First-principles data

Within DFT-PBEsol, CoAu2Al2 (I4/mmm) (on the lattice of CoCu2Al2) is found to have a net magnetic moment μ of 0.28 μB per atom.

FeRhNi4 (Amm2) was studied in DFT (LDA), where its net magnetic moment μ equals 1.01 μB per atom.

Within vdW-DF2, monoclinic NiPt (#10) is found to have a net magnetic moment μ of 0.44 μB per atom. Experiment gives Ni0.5Pt0.5 (alloy, Fm-3m) a saturation moment per atom of 0.22 μB (average moment per atom).

Within DFT-PBEsol, cubic Co₂AlSi (#225) (FM) is found to have a net magnetic moment μ of 0.28 μB per atom.